Ba2Zr2N5 [No. 123] was studied in LDA, where its electronic density of states near the Fermi level (within about 0.2 eV) equals 0.658 states/eV per atom.
Within HSE, MoNi7 [No. 187] is found to have an electronic density of states near the Fermi level (within about 0.2 eV) of 0.545 states/eV per atom, a Hill shear modulus of 82.30 GPa, a VRH Young's modulus of 220.8 GPa, an elastic constant C11 of 362.9 GPa, an elastic constant C12 of 184.3 GPa and an elastic constant C13 of 147.9 GPa.
Within r²SCAN, Pd5Al3 [Cmmm] is found to have an electronic density of states near the Fermi level (within about 0.2 eV) of 0.333 states/eV per atom.
Al2Cu3 [No. 166] was studied in r²SCAN, where its electronic density of states near the Fermi level (within about 0.2 eV) equals 0.231 states/eV per atom.
NbWCoCu [No. 25] (keeping the NbWIrCu lattice) was studied in HSE, where its electronic density of states near the Fermi level (within about 0.2 eV) equals 0.540 states/eV per atom and its average v_F equals 4.643 10⁵ m/s.
Within HSE03, YCo2NiGa4 [No. 166] is found to have an electronic density of states near the Fermi level (within about 0.2 eV) of 0.422 states/eV per atom.
Within WC, PtCu3 [No. 129] (biaxially strained by +2.4% in the (001) plane) is found to have an electronic density of states near the Fermi level (within about 0.2 eV) of 0.478 states/eV per atom.
Within SCAN, ZrCu4Cd [No. 216] is found to have an electronic density of states near the Fermi level (within about 0.2 eV) of 0.189 states/eV per atom.
NiPt [Amm2] was studied in r²SCAN, where its electronic density of states near the Fermi level (within about 0.2 eV) equals 1.088 states/eV per atom, its electron spin polarization in an energy window around E_F equals -72.31 % and its largest local magnetic moment (spin contribution) equals 0.971 μ_B. Experimentally, Ni0.5Pt0.5 (alloy, Fm-3m) has an ordered moment of 0.28 μB (for Ni, magnetic diffuse neutron scattering).
Within r²SCAN, BaCa2Zn2CdSn [No. 160] is found to have an electronic density of states near the Fermi level (within about 0.2 eV) of 0.628 states/eV per atom, a Hill shear modulus of 18.32 GPa, a VRH Young's modulus of 46.11 GPa, an elastic constant C11 of 69.61 GPa, an elastic constant C12 of 22.36 GPa and an elastic constant C13 of 21.06 GPa.
Ta3CrAl2C2 [P3m1] was studied in HISS, where its electronic density of states near the Fermi level (within about 0.2 eV) equals 0.248 states/eV per atom, its Hill shear modulus equals 137.9 GPa, its VRH Young's modulus equals 340.7 GPa, its elastic constant C11 equals 372.1 GPa, its elastic constant C12 equals 133.1 GPa and its elastic constant C13 equals 141.9 GPa.
Mg2NiGaO6 [No. 146] (keeping the Mg2PtGaO6 lattice) was studied in SCAN (remark: doubtful: the average over energy may be far from the value at the Fermi level itself, and can even change the other way), where its electronic density of states near the Fermi level (within about 0.2 eV) equals 0.555 states/eV per atom.
Ti5Mg2 [C2/m] (+2.25% uniaxial strain along [010]) was studied in GGA-PBEsol, where its electronic density of states near the Fermi level (within about 0.2 eV) equals 1.298 states/eV per atom, its total energy per atom referenced to zero strain equals 1.353 meV/atom and its applied uniaxial stress (σ > 0 for tension) equals 1.363 GPa.
WAl5 [R32] was studied in TM, where its electronic density of states near the Fermi level (within about 0.2 eV) equals 0.262 states/eV per atom.
KLaRu2O6 [No. 123] was studied in GGA-PBEsol, where its electronic density of states near the Fermi level (within about 0.2 eV) equals 0.690 states/eV per atom and its electron spin polarization in an energy window around E_F equals 7.12 %.
TiNb3CN3 [No. 160] (biaxially strained by -1.5% in the (10-10) plane) was studied in MVS, where its electronic density of states near the Fermi level (within about 0.2 eV) equals 0.335 states/eV per atom.
BaPd2Ga [No. 166] (biaxially strained by -1% in the (0001) plane) was studied in r²SCAN, where its electronic density of states near the Fermi level (within about 0.2 eV) equals 0.453 states/eV per atom, its average v_F equals 5.351 10⁵ m/s, its total energy per atom referenced to zero strain equals 2.244 meV/atom and its mean in-plane stress σ_∥ (positive = tensile) equals -1.324 GPa.
CuAuSn [No. 139] was studied in OFR2, where its electronic density of states near the Fermi level (within about 0.2 eV) equals 0.301 states/eV per atom.
CdSnBi2 [No. 225] (P = 3 GPa) was studied in r²SCAN, where its electronic density of states near the Fermi level (within about 0.2 eV) equals 0.528 states/eV per atom and its average v_F equals 9.334 10⁵ m/s.
Within HSE, Sr4Al5Sn [No. 38] (keeping the Sr4Al5Ga lattice) is found to have an electronic density of states near the Fermi level (within about 0.2 eV) of 0.323 states/eV per atom.
Within GGA-PBEsol, Hf3IrPdIn3 [No. 174] (biaxially strained by +2% in the (11-20) plane) is found to have an electronic density of states near the Fermi level (within about 0.2 eV) of 0.390 states/eV per atom and a mean in-plane stress σ_∥ (positive = tensile) of 3.667 GPa.
Sr2LaWO6 [No. 12] (biaxially strained by +1% in the (001) plane) was studied in MS-B86bl, where its electronic density of states near the Fermi level (within about 0.2 eV) equals 0.438 states/eV per atom.
Co2Ni3Pd3 [P2/m] (+1% uniaxial strain along [010]) was studied in GGA-PBEsol, where its electronic density of states near the Fermi level (within about 0.2 eV) equals 1.171 states/eV per atom, its electron spin polarization in an energy window around E_F equals -70.49 %, its largest local magnetic moment (spin contribution) equals 1.845 μ_B, its total energy per atom referenced to zero strain equals 0.885 meV/atom and its applied uniaxial stress (σ > 0 for tension) equals 2.183 GPa.
Within r²SCAN, NiCuAl2 [Imm2] (+2% biaxial strain in the (001) plane) is found to have an electronic density of states near the Fermi level (within about 0.2 eV) of 0.384 states/eV per atom, an average v_F of 6.641 10⁵ m/s, a total energy per atom referenced to zero strain of 7.994 meV/atom and a mean in-plane stress σ_∥ (positive = tensile) of 4.987 GPa.
Hf3Zr3PtPd [R3] was studied in r²SCAN, where its electronic density of states near the Fermi level (within about 0.2 eV) equals 1.076 states/eV per atom, its Hill shear modulus equals 30.00 GPa, its VRH Young's modulus equals 83.81 GPa, its elastic constant C11 equals 173.4 GPa, its elastic constant C12 equals 109.6 GPa and its elastic constant C13 equals 123.5 GPa.
Within LDA (VWN), TiMnCo2 [No. 123] is found to have an electronic density of states near the Fermi level (within about 0.2 eV) of 0.662 states/eV per atom, an average v_F of 2.724 10⁵ m/s, an electron spin polarization in an energy window around E_F of -10.43 % and a largest local magnetic moment (spin contribution) of 2.870 μ_B.
Within r2SCAN+SOC, Ag4Sb [No. 12] is found to have an electronic density of states near the Fermi level (within about 0.2 eV) of 0.282 states/eV per atom.
Within GGA-PBEsol, Sr2IrInO6 [No. 12] (biaxially strained by +0.75% in the (001) plane) is found to have an electronic density of states near the Fermi level (within about 0.2 eV) of 0.491 states/eV per atom, an electron spin polarization in an energy window around E_F of -76.57 %, a largest local magnetic moment (spin contribution) of 1.080 μ_B, a total energy per atom referenced to zero strain of 0.800 meV/atom and a mean in-plane stress σ_∥ (positive = tensile) of 1.448 GPa.
AsTe [Fm-3m] was studied in vdW-DF3-opt2, where its electronic density of states near the Fermi level (within about 0.2 eV) equals 0.521 states/eV per atom and its average v_F equals 15.27 10⁵ m/s.
LaMnO3 [Imma] was studied in r²SCAN, where its electronic density of states near the Fermi level (within about 0.2 eV) equals 0.105 states/eV per atom, its electron spin polarization in an energy window around E_F equals 100 % and its largest local magnetic moment (spin contribution) equals 3.760 μ_B. Experimentally, LaMnO3 (Pnma) has an ordered moment of 3.7 μB (for Mn).
AgSn2InTe4 [P2/m] (+3% biaxial strain in the (100) plane, other dimensions held) was studied in r²SCAN, where its electronic density of states near the Fermi level (within about 0.2 eV) equals 0.401 states/eV per atom, its total energy per atom referenced to zero strain equals 16.60 meV/atom and its mean in-plane stress σ_∥ (positive = tensile) equals 2.847 GPa.
Within PBEsol+SOC, NpPSe [No. 129] is found to have an electronic density of states near the Fermi level (within about 0.2 eV) of 1.762 states/eV per atom, a largest local magnetic moment (spin contribution) of 2.998 μ_B and a largest absolute orbital contribution to an atom's magnetic moment of 2.757 μ_B.